DFT-HSE06 predicts that CoAl7 (P2/m) has a volume of 14.9 Å³/atom. DFT-r2SCAN gives Fe5Li (P4/mmm) a volume of 12.5 Å³/atom. PET-OMAD-S (machine-learned potential) predicts that SnSi3 (P2/m) has a volume of 23.2 Å³/atom. DFT-PBEsol predicts that Sn5S3Se2 (C2/m) has a volume of 24.7 Å³/atom. DFT-PBEsol predicts that InGaS2Se (Cm) (biaxially strained by +2.25% in the (001) plane) has a volume of 24.9 Å³/atom. r²SCAN+rVV10 gives ZrCo2As2 (I4/mmm) a volume of 14.4 Å³/atom. mBEEF predicts that Cu2GaSbSe4 (I-42m) has a volume of 24.5 Å³/atom. DFT-HSE06 gives wolframite-type NiMoO4 (P2/c) (-2% biaxial strain in the (010) plane) (remark: not the ground state) a volume of 10.4 Å³/atom. DFT-r2SCAN predicts that HfIn6 (Fm-3m) has a volume of 25.0 Å³/atom. PET-OMAD-S (machine-learned potential) predicts that layered LiNbO2 has a volume of 9.4 Å³/atom. Measurements on LiNbO2 (P63/mmc) find a volume of 9.66 Å³/atom (diffraction). HSE06+D3 gives SeOF2 (P21/m) (at 3 GPa) a volume of 14.2 Å³/atom. In the lab, SeOF2 (Pca21) at ambient pressure shows a volume of 16.44 Å³/atom (diffraction). SOGGA11 gives normal spinel Mg2SnO4 a volume of 11.6 Å³/atom. r²SCAN+D3(BJ) predicts that Sn2SSeTe2 (P3m1) has a volume of 28.0 Å³/atom. B3LYP+SOC gives Mg2Cd5STe6 (R3m) (biaxially strained by +2.4% in the (0001) plane) a volume of 35.9 Å³/atom. vdW-DF-cx gives SiC (Imm2) (at p = 8 GPa) a volume of 11.1 Å³/atom. As measured, SiC (R3m) at ambient pressure has a volume of 10.36 Å³/atom (diffraction). DFT-HSE06 predicts that Hf4CuZnN2 (P-6m2) has a volume of 15.5 Å³/atom. DFT-PBEsol gives inverse Heusler Ti2CoGa a volume of 13.7 Å³/atom. DFT (LDA) predicts that KMgSb (P4/nmm) has a volume of 29.6 Å³/atom. Experimentally, it has a volume of 31.65 Å³/atom (diffraction). DFT-r2SCAN gives CuAl2 (P21/m) a volume of 14.2 Å³/atom. As measured, CuAl2 (I4/mcm) has a volume of 14.96 Å³/atom (diffraction). DFT (LDA) predicts that Hf2CN (I41/amd) has a volume of 11.6 Å³/atom. GFN1-xTB (tight binding) gives SnGe (Pmna) (uniaxially strained by +2% along [010]) a volume of 28.5 Å³/atom. DFT-HSE06 predicts that Rh3ZnGa2 (P4/mmm) has a volume of 13.4 Å³/atom. GFN1-xTB (tight binding) predicts that Si5GeSn4 (R3m) (at 4 GPa) has a volume of 25.1 Å³/atom. DFT-r2SCAN predicts that LuAuTe2 (R-3m) has a volume of 35.6 Å³/atom. r²SCAN+rVV10 gives Sn2As2Te5 (P-3m1) (biaxially strained by +2% in the (0001) plane) a volume of 30.2 Å³/atom. r²SCAN+D4+SOC predicts that MgSb2F8 (C2/m) has a volume of 14.1 Å³/atom. r²SCAN+SOC gives TaRu5Si4 (P4/mmm) (biaxially strained by +0.75% in the (110) plane) a volume of 13.1 Å³/atom. DFT-r2SCAN gives Pt3Rh (Pm-3m) a volume of 14.9 Å³/atom. r²SCAN+D3(BJ)-ATM gives CdSnPAs (I212121) (biaxially strained by -2% in the (100) plane) a volume of 26.1 Å³/atom. DFT-r2SCAN predicts that Hf3Ru6In2Ga (Immm) has a volume of 16.1 Å³/atom. DFT-PBEsol gives AlBAs2 (P-4m2) (biaxially strained by -1% in the (100) plane) a volume of 17.7 Å³/atom. DFT-HSE06 gives Hf2GaO (Cm) a volume of 15.4 Å³/atom.